| compound | symmetry | system | experiment | method | volume [Å3/atom] |
|---|---|---|---|---|---|
| PdCo2GeSi2 | #123 | - | - | PBEsol | 12 |
| Sn | #96 | - | Sn (I41/amd): volume 27.05 Å³/atom (diffraction) | vdW-DF-cx | 31 |
| VInCaF6 | #149 | [0001] axis strained uniaxially by +2% | - | HSE06 | 19 |
| Ir4ScMg | #216 | - | - | HSE06 | 16 |
| AlInPSb | #115 | - | - | PET-MAD-S 1.6 (machine-learned potential) | 27 |
| RuTa2 | #12 | [100] axis strained uniaxially by -1.2% | - | PET-OMat-S (machine-learned potential) | 17 |
| Cu2Pt3Ir2 | #160 | - | - | PBEsol | 14 |
| As2O5 | C2/c | - | As2O5 (P212121): volume 12.07 Å³/atom (diffraction) | MACE-MPA-0 (machine-learned potential) | 13 |
| Ga2PSb | P3m1 | - | - | PBEsol | 24 |
| tetragonal WO3 | #130 | [100] axis strained uniaxially by +1.2% | unstrained WO3 (P4/ncc): volume 13.74 Å³/atom (diffraction) | PBEsol | 14 |
| Sc2LiNaS4 | #156 | -3% biaxial strain parallel to (0001) | - | r2SCAN | 18 |
| Y6N5F | #12 | -2% biaxial strain parallel to (001) | - | PBEsol | 14 |